DFT results

| crystal | space group | system | functional | result | experiment |
|---|---|---|---|---|---|
| Ti$_4$VN$_4$ | I4/m, No. 87 | - | r2SCAN meta-GGA | maximum local magnetic moment 1.22 μB; J$_s$ 0.17 T; magnitude of the spin polarization at the Fermi level 36 %; FM stabilisation energy against the most favourable competing order 31 meV per magnetic atom | - |
| sphalerite ZnSe | - | - | a learned potential, at 300 K with vibrations, on a structure that the potential relaxed and DFT didn't | vibrationally corrected equilibrium volume at 300 K (machine learning interatomic potential) 22.70 Å^3/atom | volume = 22.55 Å³/atom (diffraction) |
| (10$\bar{1}$2)-oriented LaRh$_3$PtB surface | P6/mmm, No. 191 | - | r2SCAN meta-GGA | γ$_{surf}$ 1.79 J/m2 | - |
| SrYScTe$_4$ | P2/m, No. 10 | - | r2SCAN meta-GGA | bulk modulus B 34 GPa | - |
| Rb$_2$PtTe$_2$ | Immm, No. 71 | - | r2SCAN+rVV10 | E$_{form}$ -0.94 eV atom⁻¹ | - |
| Cu$_4$O$_3$ | I4$_1$/amd, No. 141 | - | DFT (PBEsol) | density 6.12 g/cm^3; E$_{compound}$ − E$_{competing}$ phases 24 meV atom⁻¹; Fermi-level density of states 0.17 per eV per atom | density = 6.04 g/cm³ (paramelaconite, tetragonal) |
| antifluorite Na$_2$Se | - | ion: Na, by: vacancy, directions: 1 | a search for hops corrected in HSE06 (with a learned potential, which alone relaxed some or all structures) | V_Na hopping barrier E$_{mig}$ for the easiest percolating pathway at the HSE06 level 0.30 eV | - |
| (212)-oriented Na$_{13}$Pb$_2$ surface | P$\bar{1}$, No. 2 | - | r2SCAN meta-GGA | work function Φ 2.98 eV | - |
| ThFe$_4$Co | P$\bar{6}$m2, No. 187 | - | r2SCAN meta-GGA | bulk modulus B 137 GPa | - |
| Zn2OSe | I-42d | - | the relaxation of a second structure type (r2SCAN) | DFT-calculated bandgap of the α-NaFeO$_2$-type phase 0.00 eV | - |
| Ti$_2$GeN | P6$_3$/mmc, No. 194 | - | r2SCAN+DMFT at 600 K with a fixed double counting, paramagnetic | DMFT bandgap E$_g$ in the PM phase 0.0 eV; DFT+DMFT mass enhancement factor 1.16; γ$_{DMFT}$ per f.u. 5.3 mJ/(mol K²); highest DMFT-calculated instantaneous local moment along the quantization axis 1.54 μB; maximum persistent local moment μ$_{loc}$ (one Cartesian component, paramagnetic DMFT) 0.05 μB | - |
| MnFeAl2 | P4/mmm | - | PBEsol+DMFT at 600 K with a fixed double counting | spectral weight on magnetic ions normalised to the total at the poorer edge of the DMFT energy gap, assigned 0 if there is no gap or a broad band sets it 0.00 %; site-averaged persistent magnetic moment μ_Mn in DMFT 2.63 μB | - |
| Nb$_3$Co$_2$Si | Fd$\bar{3}$m, No. 227 | - | PBEsol+DMFT at 600 K with a fixed double counting, paramagnetic | DMFT bandgap E$_g$ in the PM phase 0.0 eV; DFT+DMFT mass enhancement factor 1.28; γ$_{DMFT}$ per f.u. 22.6 mJ/(mol K²); instantaneous local moment from dynamical mean-field theory 1.74 μB; long-time μ$_{loc}$ (DMFT) 0.22 μB | - |
| (10$\bar{1}$)-oriented Zr$_2$S$_3$ surface | C2/m, No. 12 | - | r2SCAN meta-GGA | γ$_{surf}$ 0.55 J/m2 | - |
| GeV$_2$O$_6$ | P$\bar{1}$, No. 2 | - | spin-polarised G0W0@HSE06 (with r2SCAN+U's spin-orbit coupling added) | conduction band edge spin splitting (HSE06+G0W0 with SOC) 0.56 eV; G0W0(HSE06) quasiparticle gap including SOC 2.24 eV; E(lowest empty d) − E$_{CBM}$ (G₀W₀/HSE06 + SOC) 0.00 eV | - |
| Ti2Ta2NbC5 | C2/m | (301) surface | r2SCAN meta-GGA | work function Φ 3.59 eV | - |
| Tb$_4$Rh$_7$Sb$_6$ | Im$\bar{3}$m, No. 229 | - | r2SCAN meta-GGA | cell volume per atom 19.7 Å^3/atom | - |
| SrFeSbO$_5$ | Pbam, No. 55 | - | r2SCAN+U | elastic shear modulus 60 GPa; elastic modulus 155 GPa | - |
| NbVSnC | P-3m1 | no spin | r2SCAN meta-GGA | E$_{form}$ -0.42 eV atom⁻¹ | - |
| (010)-oriented LaNi$_2$GeH surface | Cmcm, No. 63 | no spin | r2SCAN meta-GGA | γ$_{surf}$ 0.90 J/m2 | - |
| LiPbCl3 | Cmcm | - | r2SCAN+rVV10 | cell volume per atom 22.1 Å^3/atom | - |
| NaReO4 | I41/a | - | r2SCAN meta-GGA | net spin moment 0.00 μB per atom | - |
| InSbO$_4$·H$_2$O | P$\bar{1}$, No. 2 | - | r2SCAN meta-GGA | cell volume per atom 12.3 Å^3/atom | - |
| KMn3O6 | C2/c | - | r2SCAN+U | bulk modulus B 60 GPa | - |